Computed values

Q: What does TPSS give for LiZrPdGa (F-43m)?
A: The mean electron effective mass is 1.15 electron masses.

Task: estimate the DFT-LDA result for rock salt titanium nitride (biaxial ε_∥ = +1.5%, (001) plane).
Answer: volume 9.3 Å³ per atom
In the lab, unstrained TiN (Fm-3m) shows a volume of 9.49 Å³/atom (diffraction).

Task: estimate the TPSS result for 2H-SiC (P63mc) (started as wurtzite) (remark: doubtful: it includes the strain energy of another functional's geometry).
Answer: energy relative to the P63mc structure 3.51 meV/atom

Q: What does HSE06 hybrid DFT give for NiPtRu2 (P4mm) (remark: doubtful: it includes the strain energy of another functional's geometry)?
A: The formation energy is 0.09 eV per atom.

Task: estimate the PET-OMAD-S (machine-learned potential) result for Hf2Ti2O (P4/mmm) (-1% uniaxial strain along [110]) (remark: without LO-TO splitting).
Answer: highest zone-center phonon frequency 509 cm⁻¹

Task: estimate the DFT (PBEsol) result for Sn2SrBaN4 (I-4) (uniaxial strain ∥ [110]: +1%).
Answer: volume 17.5 Å³ per atom

Task: estimate the optB88-vdW result for ordered CdS0.6Te0.4 (I-4m2) (uniaxial strain ∥ [001]: -0.75%).
Answer: volume 29.5 Å³ per atom

Task: estimate the PET-MAD-S 1.6 (machine-learned potential) result for Au2ScLuO6 (P2/m) (biaxial ε_∥ = +1.5%, (100) plane).
Answer: volume 13.8 Å³ per atom

Task: estimate the rVV10+SOC result for ThMgN2 (Pmmn).
Answer: volume 16.2 Å³ per atom

Q: What does MS1 give for Al3Rh2Mn (P4/mmm) (biaxial ε_∥ = +1%, (110) plane)?
A: The net magnetic moment is 0.29 μB per atom.

Q: What does vdW-DF give for MoCs2O2S2 (C2/c) (biaxial ε_∥ = -2.4%, (001) plane)?
A: The energy relative to the unstrained cell is 4.460 meV/atom and the mean in-plane stress, positive in tension is -1.042 GPa.

Q: What does TM give for Zn2BeTe3 (P3m1) (at a pressure of 0.5 GPa) (remark: doubtful: the cell isn't fully relaxed)?
A: The calculated band gap is 1.93 eV.